Computed values

CHGNet 0.3.0+D3(BJ) (machine-learned potential) predicts that cubic perovskite CsPbF<sub>3</sub> has a volume of 23.0 Å³/atom. Measurements on it find a volume of 22.12 Å³/atom (diffraction).
DFT (r2SCAN) predicts that BiMnO<sub>3</sub> [R3] (remark: not the ground state) has a magnetic moment of 0.20 μB/atom. Experiment gives BiMnO3 (phase not stated) a saturation moment per atom of 0.72 μB (polycrystal, bulk).
MACE-MPA-0 (machine-learned potential) predicts that ordered Mg<sub>0.5</sub>Hg<sub>0.5</sub>Al<sub>2</sub>O<sub>4</sub> [F-43m] has a shear modulus (Hill average) of 70.83 GPa, a Young's modulus (Hill average) of 186.5 GPa, an elastic constant C11 of 228.5 GPa, an elastic constant C12 of 140.0 GPa, an elastic constant C44 of 97.11 GPa and a Poisson's ratio (Hill average) of 0.317.
DFT-PBEsol gives Cu2CdSnTe2S2 [Fmm2] (+3% biaxial strain in the (001) plane, other dimensions held) a mean distance to the nearest neighbour of 2.477 Å, a shortest distance from Sn to its first shell of neighbours of 2.538 Å and a longest distance from Sn to its first shell of neighbours of 2.789 Å.
PBE+U gives Na4Fe3O6 [C2/m] a lattice constant a of 8.023 Å, a lattice constant b of 5.859 Å, a lattice constant c of 8.117 Å and a β of the conventional cell of 91.60 °.
MACE-MPA-0 (machine-learned potential) gives Fe<sub>5</sub>Co<sub>3</sub>Pt<sub>2</sub> [P4/mmm] a bulk modulus of 201 GPa.
DFT (LDA) predicts that GaAlP2 [R3m] (-2.25% biaxial strain in the (11-20) plane, other dimensions held) has an energy relative to the unstrained cell of 14.64 meV/atom and a mean in-plane stress, positive in tension of -5.365 GPa.
BLYP+D3(BJ) predicts that TlGa<sub>3</sub>AlAs<sub>5</sub> [R3m] has a formation energy of -0.27 eV/atom.
DFT-PBEsol predicts that NaAgO [F-43m] (+2% biaxial strain in the (001) plane, other dimensions held) has an energy relative to the unstrained cell of 5.423 meV/atom and a mean in-plane stress, positive in tension of 3.102 GPa.
DFT-PBEsol gives Ag<sub>2</sub>Sb [R-3m] a resistivity times mean free path, ρλ (in the basal plane) of 9.548 10⁻¹⁶ Ω m² and a resistivity times mean free path, ρλ (along c) of 14.72 10⁻¹⁶ Ω m².
PBE+D3(BJ) predicts that cinnabar-type CdTe [P3121] (-1.5% biaxial strain in the (0001) plane) has an energy relative to the unstrained cell of 1.974 meV/atom and a mean in-plane stress, positive in tension of -0.701 GPa.
GW (G0W0 from PBE) predicts that ordered Sc<sub>0.5</sub>Al<sub>0.5</sub>N [P-4m2] has a calculated smallest direct gap of 4.163 eV.
B3PW91 predicts that ordered Hg<sub>0.5</sub>Cd<sub>0.5</sub>S<sub>0.75</sub>Se<sub>0.25</sub> [P3m1] (-1% biaxial strain in the (11-20) plane) has a calculated smallest direct gap of 0.843 eV.
DFT (LDA) gives FeCO<sub>3</sub> [R-3c] (on the lattice of CoCO3) a density of states within about 0.2 eV of the Fermi level of 0.942 states/eV per atom, a spin polarisation near the Fermi level of -100 % and a largest spin moment on one atom of 3.538 μB. Experimentally, unstrained FeCO3 (calcite type, R-3c) has an ordered moment of 5 μB (for Fe, neutron diffraction).
MACE-MPA-0 (machine-learned potential) gives ordered Hf<sub>0.25</sub>Ti<sub>0.75</sub>Se<sub>2</sub> [I-42m] (remark: without LO-TO splitting) a highest zone-center phonon of 258 cm-1.
vdW-DF-cx gives double perovskite Ba2FeMoO6 [Fm-3m] a density of states within about 0.2 eV of the Fermi level of 0.209 states/eV per atom, a spin polarisation near the Fermi level of -100 % and a largest spin moment on one atom of 3.697 μB. Experimentally, it has an ordered moment of 4.1 μB (for Fe, 10 K, neutron powder diffraction).
DFT-PBE predicts that NaScF4 [R-3m] has a static dielectric constant of 18.1.
DFT-PBEsol predicts that Ba2SrTi3O9 [P4/mmm] (-4.5% uniaxial strain along [100], other dimensions held) has an electron effective mass of 0.55 m_e.
DFT-PBEsol gives Ag<sub>2</sub>PdSn [Pm] (-2% biaxial strain in the (001) plane) a density of states within about 0.2 eV of the Fermi level of 0.379 states/eV per atom.
LAK predicts that FePtNi<sub>2</sub> [Pmma] (+3% biaxial strain in the (100) plane, other dimensions held) has a magnetic moment of 1.35 μB/atom.
HSE06@PBE predicts that InGa3N4 [P-4m2] (+2.4% biaxial strain in the (001) plane) has a calculated band gap of 1.97 eV. In the lab, In0.25Ga0.75N (alloy, wurtzite, P63mc) shows a band gap of 2.71 eV (film, spectroscopic ellipsometry).
SevenNet-l3i5 (machine-learned potential) predicts that ordered TiMoSe<sub>0.5</sub>Te<sub>3.5</sub> [P3m1] (remark: doubtful: it includes the strain energy of another functional's geometry) has a formation energy of -0.53 eV/atom.
MS2 predicts that wurtzite InN [P63mc] has a volume of 15.5 Å³/atom. As measured, InN (P63mc) has a volume of 15.39 Å³/atom (diffraction).
MACE-MPA-0 (machine-learned potential) predicts that ordered Sn<sub>0.25</sub>Si<sub>0.75</sub>Se<sub>2</sub> [Pmmm] has a formation energy of -0.06 eV/atom.